Formula  Space group  Case  Method  Remark  Result  experiment
Sn<sub>2</sub>AgMgSr  I-4m2  uniaxial strain ε = +3% along [001]  SevenNet-l3i5 (machine-learned potential)  -  lowest zone-centre optic mode frequency (negative when imaginary) 23.35 1/cm  -
Ag<sub>5</sub>Pt  Cmmm  -  r²SCAN  -  volume 16.8 A^3/atom  -
SrSiN<sub>2</sub>  I-42d  -  mBEEF  -  volume 13.2 A^3/atom  SrSiN2 (P21/c): volume 13.71 Å³/atom (150 K, diffraction)
Zr<sub>4</sub>Ta<sub>2</sub>C<sub>3</sub>  P3m1  -  r²SCAN  -  enthalpy of formation -0.67 eV per atom  -
In<sub>2</sub>ZnLaAg  I4mm  same cell size and shape as MgLaZnIn<sub>2</sub>  r²SCAN  -  product of resistivity and electron mean free path along the c direction 17.78 10⁻¹⁶ Ω m²  -
ZrMo2N  P4/nmm  -  r²SCAN  -  volume 14.0 A^3/atom  -
GaNi<sub>2</sub>Y<sub>2</sub>  Immm  +1.5% (001) biaxial strain  GGA-PBEsol  -  computed band gap 0.00 eV  -
GaInPSb  R3m  uniaxial strain ε = +1.2% along [0001]  r2SCAN+rVV10  -  volume 27.2 A^3/atom  -
PbSnGe<sub>4</sub>  Imm2  -  GGA-PBEsol  -  θ<sub>D</sub> from the mean sound velocity 221.6 K  -
AuPt<sub>4</sub>  C2/m  -  HSE  -  lowest zone-centre optic mode frequency (negative when imaginary) 27.13 1/cm  -
SrCaO2  I41/amd  -3% uniaxial strain along [110]  MACE-MPA-0 (machine-learned potential)  -  volume 15.6 A^3/atom  -
TiSi2-type Al<sub>2</sub>Ru  -  +1% (100) biaxial strain  MACE-MPA-0 (machine-learned potential)  -  volume 14.0 A^3/atom  -
TaHfSi  Fmmm  -  GGA-PBEsol  -  volume 16.8 A^3/atom  -
iron monoaluminide (FeAl)  Imma  -  TPSS  -  computed band gap 0.00 eV  FeAl (Pm-3m): band gap 0 eV (metallic, no gap)
TiMo2Ru  F-43m  at 9 GPa  GGA-PBEsol  -  ⟨v<sub>F</sub>⟩ 3.197 10⁵ m/s  -
AgBa<sub>2</sub>LiP<sub>2</sub>  P-6m2  -  PET-MAD-S 1.6 (machine-learned potential)  -  volume 25.8 A^3/atom  -
CuSi<sub>2</sub>P<sub>3</sub>  Imm2  -  r²SCAN  -  enthalpy of formation -0.27 eV per atom  -
Ca2CdZn3Se6  P3m1  -  GGA-PBEsol  -  enthalpy of formation -0.93 eV per atom  -
NbC  P-6m2  -  GGA-PBEsol  without LO-TO splitting  highest optical phonon frequency at Γ 515 1/cm  NbC (Fm-3m): zone-centre TO phonon 17 THz (zone-centre optical mode, TO and LO not distinguished)
Sn<sub>2</sub>CuIrMg<sub>4</sub>  P-6m2  -  PET-OMAD-S (machine-learned potential)  -  bulk modulus B<sub>0</sub> 76 GPa  -
A15 tungsten  -  -  GGA-PBEsol  -  density of states within about 0.2 eV of the Fermi energy 0.308 states/eV per atom  -
orthorhombic lanthanum lutetium oxide  -  -1% (001) biaxial strain  r2SCAN+SOC  -  computed smallest valence-to-conduction band gap at the same k-point 4.378 eV  LaLuO3 (Pnma): optical gap 5.6 eV (at an unstated temperature, on a single crystal)
BaCsF<sub>3</sub>  R3c  -  PBE0+SOC  -  computed smallest valence-to-conduction band gap at the same k-point 8.246 eV; G<sub>Hill</sub> 11.66 GPa; Hill-averaged Young's modulus 30.99 GPa; C11 53.56 GPa; C12 29.02 GPa; C13 22.58 GPa  -
CaIrB  P-6m2  -  N12  -  volume 16.3 A^3/atom  -
MgSrO<sub>2</sub>  P3<sub>1</sub>21  -  r²SCAN  -  direction-averaged hole mass m<sub>h</sub> (harmonic mean) 3.308 m0  -
SiGe<sub>2</sub>S<sub>6</sub>  Fdd2  -  GGA-PBEsol  -  lowest zone-centre optic mode frequency (negative when imaginary) 32.26 1/cm; average ε<sub>∞</sub> 4.639; long-wavelength index of refraction (isotropic average) 2.154  -
niobium ditelluride (NbTe<sub>2</sub>)  R3m  -  r2SCAN+D3(BJ)  without LO-TO splitting  highest optical phonon frequency at Γ 239 1/cm  NbTe2 (monoclinic distorted 1T, C2/m): highest zone-centre phonon 254.1 cm⁻¹ (Raman spectroscopy)
wurtzite GaP  P63mc  +3% biaxial strain in the (11-20) plane  r²SCAN  -  out-of-plane strain normal to (11-20) -1.275 %  -
AlInCuLiS<sub>4</sub>  I-4  -  PET-OMAD-S+D3(BJ) (machine-learned potential)  -  G<sub>Hill</sub> 22.60 GPa; Hill-averaged Young's modulus 60.77 GPa; C11 81.35 GPa; C12 54.50 GPa; C13 56.19 GPa; C33 89.42 GPa  -
ordered Cd<sub>0.75</sub>Hg<sub>0.25</sub>Pt  I4/mmm  -  HSE  -  C33 209.7 GPa; C44 70.59 GPa; VRH Poisson's ratio 0.338; longitudinal wave velocity of the polycrystalline aggregate 3.798 km s⁻¹; transverse wave speed c<sub>T</sub> in a polycrystalline solid 1.877 km s⁻¹; θ<sub>D</sub> from the mean sound velocity 243.2 K  -
Sn<sub>2</sub>Ba<sub>3</sub>S<sub>7</sub>  I4/mmm  -  PET-OMat-S (machine-learned potential)  -  C44 17.66 GPa; VRH Poisson's ratio 0.318; longitudinal wave velocity of the polycrystalline aggregate 4.064 km s⁻¹; transverse wave speed c<sub>T</sub> in a polycrystalline solid 2.099 km s⁻¹; θ<sub>D</sub> from the mean sound velocity 232.0 K  -
WMoSc<sub>4</sub>N<sub>8</sub>  F222  -  r²SCAN  -  direction-averaged hole mass m<sub>h</sub> (harmonic mean) 0.932 m0; energy of mixing ΔE<sub>mix</sub> (reference states: Sc<sub>2</sub>WN<sub>4</sub> and Sc<sub>2</sub>MoN<sub>4</sub>, both in space group Fddd) 0.096 meV atom⁻¹  -